Benchmark for orthorhombic SrFe2As2 (Fmmm)

### Volume
| source | value | notes |
|---|---|---|
| PBE | 18.95 Å³/atom | calculated |
| experiment | 18.92 Å³/atom | diffraction |